Computed values

Calculations on Ti5Co6Ta [Cmmm] with PBEsol yield an enthalpy of formation of -0.36 eV per atom.
Calculations on CrLiSe2 [R-3m] with MS2 (remark: doubtful: it includes the strain energy of another functional's geometry) yield an enthalpy of formation of -1.01 eV per atom.
With r2SCAN, we obtain for Zn3Cd3SeTe5 [P2/m] an enthalpy of formation of -0.33 eV per atom.
With SG4, we obtain for Hf2WSi2C5 [R3m] (remark: doubtful: it includes the strain energy of another functional's geometry) an enthalpy of formation of 0.13 eV per atom.
Calculations on PdNiLi2Cs2Se4 [Pmm2] with PET-OMat-S (machine-learned potential) yield an enthalpy of formation of -0.73 eV per atom.
Calculations on BiInK2I6 [R3] with rSCAN (remark: doubtful: it includes the strain energy of another functional's geometry) yield an enthalpy of formation of -1.11 eV per atom.
Calculations on Mo2RuSi2 [C2/m] with PBEsol yield an enthalpy of formation of -0.31 eV per atom.
With AM05, we obtain for CrCo2B4 [Immm] (remark: doubtful: it includes the strain energy of another functional's geometry) an enthalpy of formation of -0.49 eV per atom.
Calculations on Sn2In3Ag3Co4 [R3m] with r2SCAN (remark: not the ground state; doubtful: the cell isn't fully relaxed) yield an enthalpy of formation of 0.30 eV per atom.
Calculations on FeCr2 [Fmmm] with RPA@PBEsol (remark: doubtful: it includes the strain energy of another functional's geometry) yield an enthalpy of formation of 0.07 eV per atom.
Calculations on TaY2P3O [Immm] with PBEsol yield an enthalpy of formation of -1.41 eV per atom.
Calculations on AlMo3C2 MAX phase with SOGGA yield an enthalpy of formation of -0.10 eV per atom.
With WC, we obtain for Cs6H2ClF3 [Cm] (remark: doubtful: it includes the strain energy of another functional's geometry) an enthalpy of formation of -1.71 eV per atom.
With TM, we obtain for K3Na2AuO2Te [P-4m2] an enthalpy of formation of -1.01 eV per atom.
With PBEsol, we obtain for YZn2 [Fd-3m] an enthalpy of formation of -0.36 eV per atom. In experiments on YZn2 (Imma), the formation enthalpy is -143.8 kJ/mol (powder, 298 K, zinc vapour pressure by dew point).
Calculations on Sn4InPd2Au [P-3m1] with MACE-MPA-0 (machine-learned potential) yield an enthalpy of formation of -0.30 eV per atom.
Calculations on PtBaP6 [C2/m] with PBEsol yield an enthalpy of formation of -0.49 eV per atom.
With HSE06, we obtain for Zr3Pd2Ni2Bi2As2 [Pm] (remark: doubtful: it includes the strain energy of another functional's geometry) an enthalpy of formation of -0.76 eV per atom.
Calculations on Pb3Hg4Se2Te5 [R3m] with SevenNet-0 (machine-learned potential) yield an enthalpy of formation of -0.28 eV per atom.
Calculations on Ti2Co4InAl [P4/mmm] with OFR2 (remark: doubtful: it includes the strain energy of another functional's geometry) yield an enthalpy of formation of -0.38 eV per atom.
Calculations on A15 V3Sn [Pm-3n] with PET-OMat-S (machine-learned potential) yield an enthalpy of formation of -0.07 eV per atom. Measurements on V3Sn (Pm-3n) find a formation enthalpy of -66.9 kJ/mol (cubic, 298 K).
Calculations on Mn6Si [R-3m] with SevenNet-l3i5 (machine-learned potential) yield an enthalpy of formation of -0.16 eV per atom.
With PET-OMat-S (machine-learned potential), we obtain for Hg3STe2 [P1] an enthalpy of formation of -0.11 eV per atom.
With SCAN+rVV10, we obtain for Ga6TeSe2S3 [P3m1] (remark: doubtful: it includes the strain energy of another functional's geometry) an enthalpy of formation of -0.60 eV per atom.